Simulation summary

[PET-OMat-S (machine-learned potential)] ordered Ta₀.₇₅Nb₀.₂₅FeCoGa [P4̄3m], biaxial ε∥ = +1.5%, (111) plane: cell volume per atom = 13.3 A^3/atom
[SevenNet-0+D3(BJ) (machine-learned potential)] C₄H₈N₃O₄P [P1]: cell volume per atom = 9.6 A^3/atom; vs observed: volume = 9.61 Å³/atom (293 K, diffraction)
[DFT (r2SCAN)] Al₈N₂P₄SbAs [Fmm2], +1.5% strain applied along the [001] axis: strain energy per atom = 1.057 meV per atom, axial stress under uniaxial loading (tensile positive) = 1.260 GPa
[hybrid DFT (HSE06)] Ti8Co7Ir [I4/mmm], at 8 GPa: electronic DOS in a window of about ±0.4 eV centered on the Fermi energy = 0.396 states/eV per atom, degree of spin polarisation around EF = 60.23 %, largest local spin magnetic moment μ_spin = 1.729 Bohr magnetons
[SevenNet-l3i5 (machine-learned potential)] ordered In₀.₆₂₅Ga₀.₃₇₅As [Pm]: minimum optical phonon frequency ω_min at the Γ point (imaginary modes negative) = 45.47 cm^-1
[r²SCAN+rVV10] Mn₄TaTi₃ [Pmmm]: cell volume per atom = 13.2 A^3/atom
[PBE+U] Pb₂Pd₃Gd₂ [Pbam]: heat of formation = -0.53 eV/atom
[WC] Pb₄SbAsBr₂ [I4̄m2]: cell volume per atom = 31.7 A^3/atom